Computed values

With SOGGA11, we obtain for Cu₂WS₅ (#12) a calculated band gap of 0.0 eV.

Calculations on CuSiS₂Se (#12) ((001) plane strained biaxially by +1.2%) with rev-vdW-DF2 yield a volume of 21 Å³/atom.

Calculations on ordered AlGaS₀.₅Te₂.₅ (#8) with DFT (r2SCAN) yield a volume of 31 Å³/atom.

Calculations on ScRuZn₅ (#123) ((001) plane strained biaxially by +2.4%) with MS-PBEl (remark: doubtful: the differences between the cells may be largely numerical noise or rounding) yield an energy relative to the unstrained cell of 8.454 meV/atom and a mean in-plane stress, positive in tension of 3.504 GPa.

With EAM (force field), we obtain for Mo3Ag4Cu (P2/m) (remark: doubtful: it relaxed to a cell whose proportions differ from the given one's by over 8%; without LO-TO splitting) a top optical phonon of 202 cm-1.

With DFT (r2SCAN), we obtain for CuNbO₃ (#14) ((001) plane strained biaxially by +2%) an onset of strong absorption (10 per μm) of 1.530 eV, a reflectance at 589 nm of 34.88 %, a refractive index at 589 nm of 3.134, an extinction coefficient at 589 nm of 1.470, a refractive index at 193 nm of 1.967 and an extinction coefficient at 193 nm of 1.477.

With PBEsol+SOC, we obtain for HoSeH (P-6m2) (remark: not the ground state) a density of states within about 0.2 eV of the Fermi level of 1.362 states/eV per atom, a largest spin moment on one atom of 3.662 μB and a largest orbital moment on one atom, in size of 4.047 μB.

With MGGAC, we obtain for Ca₂Al₂Se₃Te₂ (#164) a mean electron mass of 0.36 m_e.

With SG4, we obtain for CsY₂TlSe₄ (#187) a volume of 29 Å³/atom.

Calculations on Mg6SnO8 (Fm-3m) with LAK yield a calculated band gap of 5.0 eV.

With DFT-PBEsol, we obtain for InAl6BN8 (P3m1) an energy of formation of -1.1 eV/atom.

With SevenNet-0 (machine-learned potential), we obtain for ScPtAuCu (#47) ((001)-plane biaxial strain: +2.25%, cell clamped out of plane) an energy relative to the unstrained cell of 15.27 meV/atom and a mean in-plane stress, positive in tension of 6.312 GPa.

Calculations on Ti₂Se₃ (#11) with PBEsol+DMFT yield a largest lasting moment of a d shell in the paramagnet of 0.243 μB, a largest instantaneous moment of a d shell of 1.586 μB and a mass enhancement of the quasiparticles of 1.286.

Calculations on W2Ta3C5 (R-3m) (on the lattice of W2Zr3C5) with DFT (r2SCAN) yield a density of states within about 0.2 eV of the Fermi level of 0.424 states/eV per atom.

Calculations on LiNbPt₂ (#123) with DFT-PBEsol yield a density of states within about 0.2 eV of the Fermi level of 0.587 states/eV per atom.

Calculations on Sr₂MnWO₆ (#14) with DFT (LDA) (remark: not the ground state) yield a net moment of 0.5 μB/atom.

Calculations on Mn₂Ta₂CSi₂ (#139) with DFT-PBEsol yield a volume of 12 Å³/atom.

Calculations on TaGaF₃ (#221) with DFT-PBEsol (remark: doubtful: the cell is unstable against strain in DFT) yield an elastic constant C11 of 185.6 GPa, an elastic constant C12 of 66.71 GPa and an elastic constant C44 of -38.54 GPa.

With PBEsol+DMFT, we obtain for Co₄Au₅ (#139) a calculated band gap of 0.0 eV.

With DFT-PBEsol, we obtain for Sr₄CaCu (#123) (remark: doubtful) a density of states within about 0.2 eV of the Fermi level of 0.980 states/eV per atom.

Calculations on MnFeCo3Ni2Pd (P-1) with DFT-PBEsol yield a volume of 11 Å³/atom.

Calculations on InN (P42/mnm) with GFN1-xTB (tight binding) yield a volume of 18 Å³/atom. In the lab, InN (P63mc) shows a volume of 15.39 Å³/atom (diffraction).

Calculations on C₁₆H₄F₆P₂Se₂ (#2) with rVV10 yield a lowest optical phonon at the zone centre (negative if imaginary) of 30.65 cm⁻¹.

Calculations on ZrWSnS6 (P3m1) with r2SCAN+rVV10 yield a volume of 21 Å³/atom.